Simulation summary

Na2ZrGe2O7 in P-1; HSE06; lattice constant a: 5.644 angstrom; lattice parameter b: 6.672 angstrom; c lattice constant: 9.191 angstrom
MgRhNiIn in F4̄3m; r2SCAN; lattice constant a: 6.219 angstrom
WZnAl₂ in I4̄m2, Mo_W center, 1 in 9; r2SCAN; lattice constant a: 3.701 angstrom; c lattice constant: 8.462 angstrom; average nearest-neighbor distance at the 12-coordinate dopant site: 2.746 angstrom; change in cell volume per atom: -0.011 %
monoclinic germanium oxide; HSE06; lattice constant a: 7.332 angstrom; lattice parameter b: 4.319 angstrom; c lattice constant: 5.311 angstrom; density: 6.335 g/cm^3; mean nearest-neighbor separation: 1.864 angstrom; β (conventional cell): 101.9 deg; vs observed: GeO2 (tetragonal, P42/mnm): density = 6.239 g/cm³ (298 K)
SnGeSeTe in Cc, Tl substituting for Sn, 1 in 8; PBEsol; lattice constant a: 8.599 angstrom; lattice parameter b: 8.442 angstrom; c lattice constant: 7.373 angstrom; average nearest-neighbor distance at the 6-coordinate dopant site: 3.122 angstrom; change in cell volume per atom: 0.007 %
ordered Rb₀.₅K₀.₅AgTe in P3̄m1, Mn_Ag center, 1 in 8; r2SCAN; lattice constant a: 4.794 angstrom; c lattice constant: 10.10 angstrom; average nearest-neighbor distance at the 3-coordinate dopant site: 2.728 angstrom; change in cell volume per atom: 1.099 %
La₂CrAl₃ in P6₃/mmc, W_Cr center, 1 in 6; r2SCAN; lattice constant a: 5.816 angstrom; c lattice constant: 9.193 angstrom; average nearest-neighbor distance at the 6-coordinate dopant site: 2.792 angstrom; change in cell volume per atom: -0.398 %
RuIr in P-6m2, Ni substituting for Ir (next to 12 Ir), 6.25% Ni; r2SCAN; lattice constant a: 2.716 angstrom; c lattice constant: 17.24 angstrom; average nearest-neighbor distance at the 12-coordinate dopant site: 2.709 angstrom; change in cell volume per atom: -0.686 %
SrSnSeTe in Pmm2; r2SCAN; lattice constant a: 4.470 angstrom; lattice parameter b: 6.365 angstrom; c lattice constant: 4.764 angstrom
InSbTe₃ in Cm; r²SCAN+D3(BJ); lattice constant a: 7.381 angstrom; lattice parameter b: 4.267 angstrom; c lattice constant: 10.24 angstrom; density: 6.375 g/cm^3; mean nearest-neighbor separation: 2.968 angstrom; mean bond length at the Te site for 3-fold coordination: 2.995 angstrom
BaCo2N2 in I4/mcm; r2SCAN; lattice constant a: 6.024 angstrom; c lattice constant: 9.023 angstrom; density: 5.746 g/cm^3; mean nearest-neighbor separation: 2.028 angstrom; shortest interatomic distance: 1.738 angstrom
InAl3P3Sb in R3m; HSE06; lattice constant a: 4.063 angstrom; c lattice constant: 39.97 angstrom; density: 3.579 g/cm^3; mean nearest-neighbor separation: 2.431 angstrom; shortest interatomic distance: 2.359 angstrom
hafnium trisulphide in P2₁/m; r²SCAN+D3(BJ); lattice constant a: 5.096 angstrom; lattice parameter b: 3.594 angstrom; c lattice constant: 8.976 angstrom; β (conventional cell): 97.33 deg; vs observed: a = 5.092, b = 3.595, c = 8.967 Å (diffraction, on the paper's own axes)
Fe3O4 in Cmcm, Os substituting for Fe (site 1 of 2), 1 in 18; r2SCAN (remark: not the ground state; doubtful); lattice constant a: 2.877 angstrom; lattice parameter b: 9.692 angstrom; c lattice constant: 9.870 angstrom; average nearest-neighbor distance at the 6-coordinate dopant site: 2.036 angstrom; change in cell volume per atom: 0.507 %
MnCoGe in P63/mmc, Ni substituting for Ge, 1 in 12; PBEsol; lattice constant a: 4.019 angstrom; c lattice constant: 4.987 angstrom; average nearest-neighbor distance at the 11-coordinate dopant site: 2.502 angstrom; change in cell volume per atom: -0.840 %
MgCu₂SiSe₄ in Pmn2₁; r2SCAN; lattice constant a: 7.954 angstrom; lattice parameter b: 6.782 angstrom; c lattice constant: 6.515 angstrom; vs observed: a = 7.953, b = 6.797, c = 6.507 Å (293 K, diffraction, on the paper's own axes)